tetragonal Zn3MnTe4 (space group #111) by PET-OMat-S+D3(BJ) (machine-learned potential) => cell volume per atom 28.7 Å³ per atom
Ta2VCo2Ni (space group C2/m) by DFT-HSE06 => theoretical band gap 0.00 eV
tetragonal AgMo4 (space group #87) by HISS => N(E) within ~0.2 eV of E_F 0.738 states/eV per atom
rhombohedral Al2GaBP4 (space group #160), (0001)-plane biaxial strain: +2.4% by DFT-PBEsol (remark: without LO-TO splitting) => top zone-centre optical mode 718 cm⁻¹
HgBr3 (space group C2) by HSE12 (remark: doubtful: it relaxed to a cell whose proportions differ from the given one's by over 8%) => minimum optical phonon frequency ω_min at the Γ point (imaginary modes negative) 12.45 cm⁻¹
rhombohedral MgSiSe3 (space group #148) by DFT-HSE06 => theoretical band gap 1.54 eV
Ti4Si2CN (space group P-3m1) by optB86b-vdW => cell volume per atom 12.5 Å³ per atom
hexagonal Ti4SiC2S (space group #187) by DFT-PBEsol => intrinsic resistivity at 300 K 21.5 μΩ·cm
orthorhombic CoMo3 (space group #65) by DFT (LDA) => cell volume per atom 13.7 Å³ per atom
3R-WS2 (space group R3m) by r²SCAN+D3(BJ) => cell volume per atom 18.0 Å³ per atom; vs experimental value: volume = 17.74 Å³/atom (diffraction)
rhombohedral silver aluminum ditelluride (space group #166), same cell size and shape as InAlTe2 by DFT (LDA) => N(E) within ~0.2 eV of E_F 0.460 states/eV per atom, mean magnitude of the group velocity on the Fermi surface 4.859 10⁵ m/s
trigonal TlKO2 (space group #164), same cell size and shape as KInO2 by DD-r²SCANH => theoretical band gap 3.09 eV